First-principles data

L12 Fe3Ga (Pm-3m)
functional: PET-OMat-S (machine-learned potential)
mean atomic volume: 12.2 Å³/atom
observed: volume 12.67 Å³/atom (diffraction)

InGaAlVAs4 (Pm), +2.4% uniaxial strain along [100]
functional: hybrid DFT (HSE06)
mean atomic volume: 24.8 Å³/atom

rhombohedral Sb (R-3m), +3% biaxial strain in the (10-10) plane
functional: PET-OMAD-S (machine-learned potential)
mean atomic volume: 30.8 Å³/atom
observed: unstrained Sb (R-3m): volume 30.21 Å³/atom (299 K, diffraction)

Sc4Nb3Se (Cmmm)
functional: rev-vdW-DF2
mean atomic volume: 20.8 Å³/atom

L11 PtCu (R-3m)
functional: DFT (r2SCAN)
mean atomic volume: 13.6 Å³/atom

Sn2Se3S (C2)
functional: PET-OMat-S+D3(BJ) (machine-learned potential)
remark: doubtful: it relaxed to a cell whose proportions differ from the given one's by over 8%
mean atomic volume: 28.8 Å³/atom

TiPd4 (I4/m)
functional: DFT (PBEsol)
mean atomic volume: 14.6 Å³/atom

SrO2 (strontium peroxide) (Cmcm), -1% uniaxial strain along [100]
functional: GAM
mean atomic volume: 17.9 Å³/atom
observed: unstrained SrO2 (I4/mmm): volume 13.76 Å³/atom (diffraction)

GaNbF6 (Fm-3m)
functional: DFT (r2SCAN)
mean atomic volume: 22.8 Å³/atom

BaCa3Sn8 (R32)
functional: r2SCAN+rVV10+SOC
mean atomic volume: 32.9 Å³/atom

Sr6Bi3IBr2 (C2/m), +3% biaxial strain in the (001) plane
functional: optB88-vdW
mean atomic volume: 40.6 Å³/atom

Sc3HfZr2Ni6 (C2/m)
functional: hybrid DFT (HSE06)
mean atomic volume: 16.0 Å³/atom